Simulation summary

Task: estimate the r²SCAN+D4 result for Bi3AlO6 (R-3).
Answer: volume per atom 14 Å^3/atom

Q: What does r²SCAN give for Cu2GeSe3 (#157)?
A: The volume per atom is 22 Å^3/atom.
Experiment gives Cu2GeSe3 (Cc) a volume of 21.48 Å³/atom (293 K, diffraction).

Task: estimate the PBE result for CsOS2V (#57).
Answer: volume per atom 31 Å^3/atom

Q: What does PBE give for Pb2Pd3S2 (#74)?
A: The volume per atom is 22 Å^3/atom.

Task: estimate the r²SCAN result for GaNi2Zn (#225) (spin polarisation off).
Answer: volume per atom 12 Å^3/atom

Task: estimate the r²SCAN result for ScSe4Ti2 (#65).
Answer: volume per atom 21 Å^3/atom

Q: What does r²SCAN+rVV10 give for PtPoO4 (P2/c)?
A: The volume per atom is 13 Å^3/atom.

Task: estimate the r²SCAN result for As2Ba3O12Tc3 (#157).
Answer: volume per atom 14 Å^3/atom

Task: estimate the PBEsol result for fluorite-type Ga2Pt (#225).
Answer: volume per atom 17 Å^3/atom
Experiment gives Ga2Pt (Fm-3m) a volume of 17.21 Å³/atom (diffraction).

Q: What does r²SCAN give for H5LiPdSr2 (#47)?
A: The volume per atom is 12 Å^3/atom.

Q: What does HSE06+D3 give for AgBiBr2Se (#62)?
A: The volume per atom is 26 Å^3/atom.

Task: estimate the r²SCAN+rVV10 result for Ga2VSe4 (P-3m1).
Answer: volume per atom 23 Å^3/atom

Q: What does r²SCAN+rVV10 give for P2PbSe6Sr (#2)?
A: The volume per atom is 26 Å^3/atom.

Task: estimate the r²SCAN result for BNi2 (#140).
Answer: volume per atom 9 Å^3/atom
Experimentally, it has a volume of 8.82 Å³/atom (diffraction).

Task: estimate the r²SCAN+U result for LiVOF3 (P21).
Answer: volume per atom 12 Å^3/atom

Task: estimate the r²SCAN result for MgMn2Sn2Sr (#129).
Answer: volume per atom 26 Å^3/atom

Task: estimate the PBE result for Be3Ru (#194).
Answer: volume per atom 9 Å^3/atom

Task: estimate the r²SCAN result for Cs2CuF9Rb5 (#12).
Answer: volume per atom 22 Å^3/atom

Q: What does r²SCAN give for AlCFO3 (#190)?
A: The volume per atom is 12 Å^3/atom.

Task: estimate the r²SCAN+U result for AuF5Ni (#123).
Answer: volume per atom 17 Å^3/atom

Task: estimate the PBE result for La2NiCuZn4 (Amm2).
Answer: volume per atom 19 Å^3/atom

Task: estimate the r²SCAN+rVV10 result for AuF6Sc (#2).
Answer: volume per atom 18 Å^3/atom

Task: estimate the r²SCAN result for CoMn2O6Ta (#1).
Answer: volume per atom 11 Å^3/atom

Task: estimate the r²SCAN+rVV10 result for F8HfV (#15).
Answer: volume per atom 14 Å^3/atom

Task: estimate the r²SCAN result for BaMo2O6Sr (#123).
Answer: volume per atom 13 Å^3/atom

Task: estimate the r²SCAN result for Al12Li4Mg12Zr (#217).
Answer: volume per atom 19 Å^3/atom

Task: estimate the r²SCAN result for zircon-type HfO4Si.
Answer: volume per atom 11 Å^3/atom
Experiment gives it a volume of 10.73 Å³/atom (diffraction).

Q: What does r²SCAN+rVV10 give for As2Li2Si (#19)?
A: The volume per atom is 19 Å^3/atom.

Q: What does r²SCAN give for ClCu5O8Y (#71)?
A: The volume per atom is 13 Å^3/atom.

Task: estimate the r²SCANh result for S4SbTl3 (#217).
Answer: volume per atom 29 Å^3/atom
In experiments on S4SbTl3 (P1), the volume is 27.74 Å³/atom (diffraction).

Task: estimate the r²SCAN result for Ba9Cs2Se9 (#139).
Answer: volume per atom 43 Å^3/atom

Q: What does r²SCAN+rVV10 give for K2Cr2HAsO10 (P31)?
A: The volume per atom is 15 Å^3/atom.
In experiments on it, the volume is 15.61 Å³/atom (296 K, diffraction).